[PET-OMat-S (machine-learned potential)] RhTi in P4/mmm: shear modulus (Hill average) = 53.61 GPa, Young's modulus (Hill average) = 146.6 GPa, elastic constant C11 = 272.1 GPa, elastic constant C12 = 126.4 GPa, elastic constant C13 = 156.5 GPa, elastic constant C33 = 237.7 GPa
[DFT-PBEsol] Cd2MgO4Sn in Imm2, P = 15 GPa: volume = 12.2 Å³/atom
[DFT-r2SCAN] In4SbSe3 in I4/mmm: lattice constant a = 5.926 Å, lattice constant c = 11.77 Å, density = 6.572 g/cm³, mean distance to the nearest neighbour = 2.927 Å, shortest distance from Se to its first shell of neighbours = 2.893 Å, longest distance from Se to its first shell of neighbours = 2.963 Å
[DFT-HSE06] LuScNi2Ga4 in Amm2: density of states within about 0.2 eV of the Fermi level = 0.311 states/eV per atom
[DFT-PBEsol] Ge2Si4Ta3 in C2, constrained to the V3Si4Ge2 lattice: density of states within about 0.2 eV of the Fermi level = 0.359 states/eV per atom
[r²SCAN+rVV10] 2H-MoTe2: energy of formation = -0.30 eV/atom; vs observed: MoTe2 (P21/m): formation enthalpy = -84 kJ/mol (powder, 298.15 K, quoted from O'Hare and Hope)
[DFT-HSE06] GaN6Sc5 in C2/m, (001) in-plane biaxial strain of +3%: lattice constant a = 5.628 Å, lattice constant b = 9.741 Å, lattice constant c = 5.420 Å, density = 4.511 g/cm³, mean distance to the nearest neighbour = 2.251 Å, shortest distance from Sc to its first shell of neighbours = 2.244 Å
[DFT-r2SCAN] Sc5Co in C2/m, -0.5% biaxial strain in the (001) plane: longest distance from Co to its first shell of neighbours = 2.808 Å, strain normal to the (001) plane = 0.423 %
[r²SCAN+SOC] AuO3Pr in R-3c: net moment = 0.38 μB/atom
[DFT-PBEsol] Ca3CuPt in P2_1/m: volume = 24.4 Å³/atom
[r²SCAN+rVV10] CuHfPd in I4mm: volume = 15.7 Å³/atom
[PET-MAD-S 1.6 (machine-learned potential)] Ag9Cu in Pmmm: bulk modulus = 90 GPa